First-principles data

La2Sb (I4/mmm) by r²SCAN+rVV10 -> volume 32.5 Å³/atom; vs measured: volume 32.32 Å³/atom (diffraction)
lead hexafluorozirconate (P2/c, no. 13) by r²SCAN+rVV10 (remark: without LO-TO splitting) -> top optical phonon 554 cm-1
KAgMgTe2 (P3m1, no. 156), temperature: 300 by r²SCAN+rVV10 -> lattice thermal conductivity in its best direction at 300 K by the Boltzmann equation in r2SCAN 1.26 W/(m K), lattice thermal conductivity in its worst direction at 300 K by the Boltzmann equation in r2SCAN 0.63 W/(m K), ratio of the best direction's lattice thermal conductivity to the worst's at 300 K by the Boltzmann equation in r2SCAN 1.99, mean lattice thermal conductivity with one isotope of each element at 300 K by the Boltzmann equation in r2SCAN 1.06 W/(m K), share of the lattice thermal conductivity that is tunnelling between modes at 300 K by the Boltzmann equation in r2SCAN 9 %, share of the heat-carrying phonons' scattering that is by four-phonon collisions at 300 K by the Boltzmann equation in r2SCAN 27 %
half-Heusler ZrRhBi by rev-vdW-DF2 -> net moment 0.00 μB/atom
LaBiO2Te (C2/m, no. 12) by r²SCAN+rVV10 -> net moment 0.00 μB/atom
SbS2 (C2/m, no. 12), gap: HSE06, wavelength: 589, thickness: 500 by r²SCAN+rVV10 -> calculated Kane energy of the transition across the least direct gap 0.65 eV
Li3Mg2Pd3Ge3 (P3m1, no. 156) by GGA-PBEsol -> density 6.01 g/cm³, states at Fermi level 0.31 per eV per atom
Al5GeSb4 (I-4, no. 82) by r²SCAN+rVV10 -> density 4.13 g/cm³, cohesive energy 3.52 eV/atom, states at Fermi level 0.323 per eV per atom
Pb2GeS4 (P21/c) by r²SCAN, of the electrons alone, at long wavelengths -> birefringence 0.212, refractive index 2.746
TiRhPt2 (P4/mmm, no. 123) by r²SCAN -> energy of formation -0.90 eV/atom
Cs2SnBr2Cl2 (I4/mmm) by HSE -> calculated band gap 2.00 eV
KYNi3As3O (P4/nmm, no. 129) by GGA-PBEsol -> net moment 0.00 μB/atom
Li2AlSn4 (P4/mbm, no. 127) by r²SCAN -> density 5.54 g/cm³, energy above competing phases 81 meV/atom, cohesive energy 2.94 eV/atom, states at Fermi level 0.38 per eV per atom
BaRhSn2Sb (I4mm) by GGA-PBEsol -> net moment 0.00 μB/atom
Dy2Hg2Sn (P4/mbm, no. 127) by r²SCAN -> energy of formation -0.57 eV/atom
LiScCu2Al4 (I4/mmm, no. 139) by r²SCAN -> net moment 0.00 μB/atom
InCr3S6 (C2/m, no. 12) by r²SCAN+rVV10 -> calculated least direct gap 1.11 eV
Na2LiGa3Te6 (I-42d, no. 122) by an optimally tuned hybrid (PBE-based, with a spin-orbit correction) -> calculated excess of the least direct gap over the band gap, by the optimally tuned hybrid 0.00 eV
KBiO2 (Cm, no. 8) by r²SCAN -> energy of formation -1.38 eV/atom
TcOF5 (Pna21, no. 33) by r²SCAN+rVV10 with independent particles and HSE06's gap, at long wavelengths -> long-wave birefringence by independent particles 0.087, long-wave refractive index by independent particles 1.97
LiRh6P4 (P-6m2, no. 187) by PBEsol with the coupling to phonons -> Sommerfeld coefficient γ 13.54 mJ/(mol K²)
La(OH)Se (P21/m, no. 11) by r²SCAN -> volume 19.8 Å³/atom
Na2PtS2 (Cmc21, no. 36) by r²SCAN -> least direct gap in r2SCAN, from whose bands the model starts 1.94 eV
ThSbN (I4/mmm, no. 139) by r²SCAN+rVV10, for the best-conducting or the mean polarisation -> energy of the lowest plasmon for the best-conducting or the mean polarisation 10.97 eV